Ga2Na2OSe3 (C2), under uniaxial strain of +0.5% in the [010] direction; GGA-PBEsol; volume 22.1 Å^3/atom
Zr2TiAu (P4/mmm); r2SCAN+rVV10; volume 19.8 Å^3/atom
AlAg2Pd2 (Fmmm); PET-OMAD-S (machine-learned potential); volume 15.1 Å^3/atom
ilmenite-type ZnSnO3 (R-3), +2.4% uniaxial strain along [0001]; HISS; volume 11.4 Å^3/atom
OsThH6 (R-3m), +2% equibiaxial strain in (10-10); MACE-MPA-0+D3(BJ) (machine-learned potential); volume 8.7 Å^3/atom
RhTa5 (C2/m); r2SCAN+rVV10; volume 17.0 Å^3/atom
NaAg3ZrSe4 (P-43m); WC; volume 27.6 Å^3/atom
CaBaGe4S10 (P1); SevenNet-l3i5 (machine-learned potential); volume 24.1 Å^3/atom
CaIn2Zn2 (Fmmm); LDA; volume 21.0 Å^3/atom
Ta4Ti3 (P6/mmm); GGA-PBEsol; volume 16.9 Å^3/atom
Y3GaInN5 (Imm2); vdW-DF3-opt2; volume 13.4 Å^3/atom
GaAg2BTe4 (I-4); GGA-PBEsol; volume 26.6 Å^3/atom
CuNiRuTa (Pmmm), -2.4% equibiaxial strain in (001); PET-OMat-S (machine-learned potential); volume 13.1 Å^3/atom
Ti3InN (Pm-3m), +1.5% uniaxial strain along [001]; SG4; volume 14.3 Å^3/atom
L12 Cu3Pd (Pm-3m), 3 GPa; EAM (force field); volume 12.4 Å^3/atom; vs lab value: Cu3Pd (Pm-3m) at ambient pressure: volume = 12.56 Å³/atom (diffraction)
Pt2ZrS2Te4 (P3m1); optB88-vdW; volume 25.1 Å^3/atom
Hf4Si3Ge (Pmm2); GGA-PBEsol; volume 19.7 Å^3/atom
MoTi5C3N3 (P3m1); PET-MAD-S 1.6 (machine-learned potential); volume 9.9 Å^3/atom
Zr3MoIn2C2 (P3m1); HSE06; volume 17.2 Å^3/atom
Nb2Mg3O8 (C2/m), under uniaxial strain of -4.5% in the [001] direction; GGA-PBEsol; volume 11.5 Å^3/atom
rhombohedral bismuth ferrite, +2% equibiaxial strain in (10-10); GGA-PBEsol; volume 12.4 Å^3/atom; vs lab value: unstrained BiFeO3 (R3c): volume = 12.48 Å³/atom (diffraction)
NiTi3N (Cmcm); HSE06; volume 12.5 Å^3/atom
Cu3Au-type Ni3Mn; HSE12s; volume 12.1 Å^3/atom; vs lab value: volume = 11.60 Å³/atom (diffraction)
Cs2SrPbCl6 (Fm-3m); r²SCAN; volume 36.6 Å^3/atom